[PET-OMAD-S (machine-learned potential)] InAlN2 (Pna2_1): cell volume per atom = 12.7 Å3/atom
[EAM (force field)] TiTaW (Imma), -3.6% [001] uniaxial strain: cell volume per atom = 17.9 Å3/atom
[SevenNet-l3i5 (machine-learned potential)] In2Ga2As3Sb (R3m), -0.75% [0001] uniaxial strain: cell volume per atom = 28.2 Å3/atom
[MACE-MPA-0 (machine-learned potential)] Li3Ge (Fm-3m): cell volume per atom = 15.1 Å3/atom
[PBE] zinc-blende ZnS (F-43m): cell volume per atom = 20.5 Å3/atom [experiment: volume = 19.09 Å³/atom (diffraction)]
[PET-OMAD-S (machine-learned potential)] TaSi2C3 (P3m1), -1.5% [0001] uniaxial strain: cell volume per atom = 11.5 Å3/atom
[PET-OMat-S+D3(BJ) (machine-learned potential)] V2Sn2S7Se (P3m1): cell volume per atom = 20.1 Å3/atom
[PBE] TmPdCoGe2 (P4/nmm): cell volume per atom = 17.1 Å3/atom
[PET-OMat-S+D3(BJ) (machine-learned potential)] Ga2TeSe (R3m): cell volume per atom = 27.1 Å3/atom
[GFN1-xTB (tight binding)] Bi8Se3S (P3m1) (remark: doubtful: it relaxed to a cell whose proportions differ from the given one's by over 8%): cell volume per atom = 27.9 Å3/atom
[r2SCAN] o-phosphorus(V) oxide: cell volume per atom = 12.5 Å3/atom [experiment: volume = 12.45 Å³/atom (diffraction)]
[r2SCAN+rVV10] AlOCl (Pmmn), -1% uniaxial strain along [100]: cell volume per atom = 14.6 Å3/atom [experiment: unstrained AlOCl (Pmmn): volume = 16.71 Å³/atom (diffraction)]